First-principles data

With HSE06, we obtain for Cd4Mg2S4SeTe (Cm, monoclinic) a computed E_gap of 1.37 eV.
With SCAN, we obtain for CsRbKCu3AsP (R3m) (2 + 2 superlattice) a computed E_gap of 1.57 eV.
With HSE06, we obtain for AlCo2YZr (Imm2, orthorhombic) a computed E_gap of 0.00 eV.
With GW (G₀W₀@HSE06), we obtain for chalcopyrite As2SnZn a computed E_gap of 0.79 eV. Experimentally, it has a band gap of 0.7 eV (polycrystal, thermal gap from Arrhenius slope of high-temperature conductivity).